{"compound": "CdHg3Pb2Si2P8", "space_group": "No. 5", "method": "HSEsol", "theoretical band gap [eV]": 0.00}
{"compound": "In2Te", "space_group": "No. 63", "method": "DFT (r2SCAN)", "theoretical band gap [eV]": 0.00}
{"compound": "YTaN2O", "space_group": "No. 154", "method": "HSEsol", "theoretical band gap [eV]": 2.83, "measured": "YTaN2O (alloy, Pnma): band gap = 2.1 eV (diffuse reflectance)"}
{"compound": "Au3InBi", "space_group": "No. 156", "method": "DFT (r2SCAN)", "theoretical band gap [eV]": 0.00}
{"compound": "cubic double perovskite Ba2BiTaO6", "system": "at 2.5 GPa", "method": "WC", "theoretical band gap [eV]": 2.46, "measured": "Ba2BiTaO6 (R-3): band gap = 3.2 eV (film, 40 nm, optical absorption)"}
{"compound": "Zr4N4AtI3", "space_group": "No. 38", "method": "SOGGA", "theoretical band gap [eV]": 0.76}
{"compound": "Ni4Au3", "space_group": "No. 139", "method": "hybrid DFT (HSE06)", "theoretical band gap [eV]": 0.00}
{"compound": "LaFeO3 (lanthanum ferrite)", "space_group": "No. 74", "method": "HISS", "remark": "doubtful", "theoretical band gap [eV]": 2.79}
{"compound": "C4H5NO4S", "space_group": "No. 2", "method": "HSE06+D3(BJ)", "theoretical band gap [eV]": 4.84}
{"compound": "UBiTe", "space_group": "P4/nmm", "system": "+2% biaxial strain in the (001) plane", "method": "mBEEF", "theoretical band gap [eV]": 0.00}
{"compound": "SO2 (sulfur dioxide)", "space_group": "No. 41", "system": "at 3 GPa", "method": "HSE12s", "theoretical band gap [eV]": 4.10}
{"compound": "GeTeF6", "space_group": "R-3", "method": "DFT (LDA)", "theoretical band gap [eV]": 0.85}
{"compound": "Ni2In", "space_group": "No. 63", "method": "PBEsol+DMFT", "theoretical band gap [eV]": 0.00}
{"compound": "CdSn4Se5", "space_group": "No. 87", "system": "at 3 GPa", "method": "hybrid DFT (HSE06)", "theoretical band gap [eV]": 0.19}
{"compound": "ScTaPt4Ga2", "space_group": "No. 187", "system": "at 6 GPa", "method": "HSE12s+SOC", "theoretical band gap [eV]": 0.00}
{"compound": "NbWMoS6", "space_group": "No. 156", "system": "+1.5% uniaxial strain along [11-20]", "method": "HSE06+D3(BJ)", "theoretical band gap [eV]": 0.00}
{"compound": "GdCuO3", "space_group": "No. 167", "method": "r²SCAN+SOC", "remark": "doubtful", "theoretical band gap [eV]": 0.52}
{"compound": "CaCu2O2", "space_group": "No. 141", "system": "on the lattice of SrCu2O2", "method": "PBEsol+U", "theoretical band gap [eV]": 1.66}
{"compound": "MnWB", "space_group": "No. 127", "system": "on the lattice of MoWB", "method": "HISS", "theoretical band gap [eV]": 0.00}
{"compound": "TiRu4Ge3", "space_group": "I4/mmm", "method": "DFT (r2SCAN)", "theoretical band gap [eV]": 0.00}
{"compound": "Sn3PbO8", "space_group": "No. 71", "system": "on the lattice of Mo3PbO8", "method": "hybrid DFT (HSE06)", "theoretical band gap [eV]": 1.89}
{"compound": "Ag2CoI4", "space_group": "No. 111", "system": "spins parallel", "method": "DFT (PBEsol)", "theoretical band gap [eV]": 0.34}
{"compound": "B1 yttrium nitride", "system": "+1.6% biaxial strain in the (110) plane", "method": "hybrid DFT (HSE06)", "theoretical band gap [eV]": 1.05, "measured": "unstrained YN (Fm-3m): band gap = 1.5 eV"}
{"compound": "Ge6Se5Te", "space_group": "No. 12", "system": "-0.5% uniaxial strain along [010]", "method": "DFT (r2SCAN)", "theoretical band gap [eV]": 0.00}
{"compound": "Si3C2Sn", "space_group": "No. 156", "system": "-0.75% biaxial strain in the (0001) plane", "method": "hybrid DFT (HSE06)", "theoretical band gap [eV]": 0.00}
{"compound": "Fe2PdMn6", "space_group": "No. 12", "method": "optB88-vdW", "remark": "not the ground state; doubtful", "theoretical band gap [eV]": 0.00}
{"compound": "Sn4SSe6Te", "space_group": "No. 156", "system": "+1.5% uniaxial strain along [11-20]", "method": "HSE06+D3(BJ)", "theoretical band gap [eV]": 0.00}
{"compound": "Cd3Mg3SSe5", "space_group": "No. 8", "method": "GW (G0W0 from r²SCAN)", "theoretical band gap [eV]": 2.80}
{"compound": "scheelite-type yttrium orthovanadate", "method": "r²SCANh", "theoretical band gap [eV]": 4.15, "measured": "YVO4 (I41/amd): band gap = 3.5 eV"}
{"compound": "Hf6NO", "space_group": "No. 148", "system": "at 3 GPa", "method": "DFT (PBEsol)", "theoretical band gap [eV]": 0.00}
{"compound": "ScSF", "space_group": "No. 194", "method": "DFT (LDA)", "theoretical band gap [eV]": 1.32}
{"compound": "C11H12FAtN4O3", "space_group": "No. 1", "method": "revM11", "theoretical band gap [eV]": 9.20}